First-principles data

crystal & symmetry & case & theory & ΔG_pbx (pH 7, 0 V) [eV/atom] & atomic fraction lost to dissolution or gas evolution at pH 7 and 0 V (excluding O and H) [%] & Pilling–Bedworth ratio for the O-containing solids formed at pH 7 and 0 V \\
\hline
Y₂Ge & P6̄2m, no. 189 & pH: 7 & a Pourbaix diagram (r²SCAN, with tabulated energies of ions and oxides) & 3.55 & 33 & 0.8 \\
ScNbP & Pnma & pH: 7 & a Pourbaix diagram (r²SCAN, with tabulated energies of ions and oxides) & 2.76 & 33 & 1.4 \\